First-principles data

Calculations on SnGeSe2 in Pmc21 (+2% uniaxial strain along [100], other dimensions held) with LDA yield a theoretical VBM–CBM gap of 0.64 eV. Calculations on NaAgPdH4 in I-4m2 with HSE06@PBE yield a theoretical VBM–CBM gap of 0.95 eV. Calculations on an atomically thin sheet of CdPSe3 (+1% biaxial strain in its plane) with HSE06@PBE yield a theoretical VBM–CBM gap of 2.26 eV. With HSE06, we obtain for zinc-blende SiGe in F-43m a theoretical VBM–CBM gap of 1.18 eV. Measurements on Si0.5Ge0.5 (alloy, amorphous) find an optical gap of 1.45 eV (film, hydrogenated a-Si,Ge:H, about 50 at.% Ge, glow discharge, Tauc plot). With HSE06@PBE, we obtain for rhombohedral MgZnO2 in R-3m (+2.4% biaxial strain in the (0001) plane, other dimensions held) a theoretical VBM–CBM gap of 4.12 eV. When Mg0.5Zn0.5O (alloy) is measured, the band gap is 4.5 eV (film). Calculations on Li2O in Fm-3m with GW (G₀W₀@PBE) yield a theoretical VBM–CBM gap of 7.31 eV. Measurements on it find a band gap of 8.0 eV. With LDA, we obtain for 3C-carborundum (-3% biaxial strain in the (110) plane) a theoretical VBM–CBM gap of 0.86 eV. Measurements on unstrained SiC (3C, F-43m) find a band gap of 2.2 eV (bulk). With HSE06, we obtain for an atomically thin sheet of BiVBr6 (+2% uniaxial strain along a shortest lattice vector) a theoretical VBM–CBM gap of 2.33 eV. With HSE06@PBE, we obtain for β-gallium monoselenide in P63/mmc a theoretical VBM–CBM gap of 1.58 eV. Experiment gives GaSe (P63/mmc) a band gap of 2.0 eV. Calculations on cubic CePdSn in F-43m with LDA yield a theoretical VBM–CBM gap of 0.19 eV. With HSE06+D3(BJ), we obtain for trigonal B3PSb2 in P3m1 (+2% biaxial strain in the (0001) plane, other dimensions held) a theoretical VBM–CBM gap of 1.15 eV. Calculations on WMoTe4 in P-6m2 with GW (G₀W₀@PBE) yield a theoretical VBM–CBM gap of 1.07 eV. With vdW-DF2, we obtain for monoclinic AgBeN in P21/c a theoretical VBM–CBM gap of 1.32 eV. Calculations on tetragonal CaSrMn2O6 in P4/mmm with LAK (remark: not the ground state) yield a theoretical VBM–CBM gap of 0.00 eV. Calculations on SnZrSe3 in R3m (on the lattice of SnZrS3) with r2SCAN yield a theoretical VBM–CBM gap of 0.33 eV. When unstrained SnZrSe3 (orthorhombic needle-like phase, Pnma) is measured, the band gap is 1.07 eV (powder, diffuse reflectance). With HSE06@PBE, we obtain for trigonal InAlP2 in P3m1 (on the lattice of InAlAs2) a theoretical VBM–CBM gap of 1.66 eV. As measured, Al0.5In0.5P (alloy, F-43m) has a smallest direct gap of 2.61 eV (film, 6e+17 carriers per cm³, p-type cladding layer in laser structure, photoreflectance).